First-principles data

## ZrHfN<sub>2</sub> [Pmmn], ε<sub>biax</sub> = -2% in the (001) plane
DFT-PBE results
volume per atom: 11.6 Å³ per atom

## MnLaBa<sub>2</sub>O<sub>5</sub> [P2<sub>1</sub>]
PBE+U results
volume per atom: 18.8 Å³ per atom

## V<sub>3</sub>Ge [P6<sub>3</sub>/mmc]
DFT-PBEsol results
volume per atom: 13.2 Å³ per atom
observed: V3Ge (Pm-3n): volume = 13.61 Å³/atom (diffraction)

## VWTa<sub>4</sub>C<sub>6</sub> [P3m1]
PET-OMAD-S (machine-learned potential) results
volume per atom: 10.5 Å³ per atom

## W2Nb [I4/mmm]
SevenNet-0 (machine-learned potential) results
volume per atom: 16.8 Å³ per atom

## In<sub>4</sub>SeS<sub>3</sub> [P3m1]
PBE+D3(BJ) results
volume per atom: 26.9 Å³ per atom

## SnGe<sub>2</sub>SiO<sub>8</sub> [Cmm2]
MACE-MPA-0 (machine-learned potential) results
volume per atom: 10.0 Å³ per atom

## MoW<sub>2</sub>NbS<sub>8</sub> [P-6m2]
GFN1-xTB (tight binding) results
volume per atom: 17.0 Å³ per atom